First-principles data

When In2BP3 (I-4m2) is calculated with DFT (PBEsol), the bulk modulus B is 86 GPa.
When tetragonal ZrO2 (under an applied pressure of 20 GPa) is calculated with DFT (r2SCAN), the bulk modulus B is 290 GPa. Measurements on ZrO2 (P21/c) find a bulk modulus of 159 GPa (powder, 298 K, synchrotron X-ray diffraction under hydrostatic pressure).
We ran DFT (PBEsol) on ordered Mo1.5W1.5Pt (C2) and found that its bulk modulus B is 295 GPa.
We ran PET-MAD-S 1.6 (machine-learned potential) on ordered HgS0.6Se0.4 (R3m) and found that its bulk modulus B is 50 GPa.
We ran DFT (PBEsol) on MoVCu2Ge4 (P4mm) and found that its bulk modulus B is 158 GPa.
When RbTaF6 (Fm-3m) is calculated with DFT (LDA), the bulk modulus B is 23 GPa.
We ran DFT (PBEsol) on TaTiCN (Pmn21) and found that its bulk modulus B is 307 GPa.
We ran MACE-MPA-0 (machine-learned potential) on ZrCu4Sn (F-43m) (remark: doubtful: the cell is unstable against strain in DFT) and found that its bulk modulus B is 99 GPa.
When MnOsAl (P4/nmm) is calculated with MACE-MPA-0 (machine-learned potential), the bulk modulus B is 214 GPa.
When BaZnSnSi2 (I-4m2) is calculated with DFT (PBEsol), the bulk modulus B is 59 GPa.
We ran DFT (r2SCAN) on Cr2InGaO6 (Pm) and found that its bulk modulus B is 179 GPa.
We ran PET-MAD-S 1.6 (machine-learned potential) on Rb2AcYTe2S2 (P2/m) and found that its bulk modulus B is 31 GPa.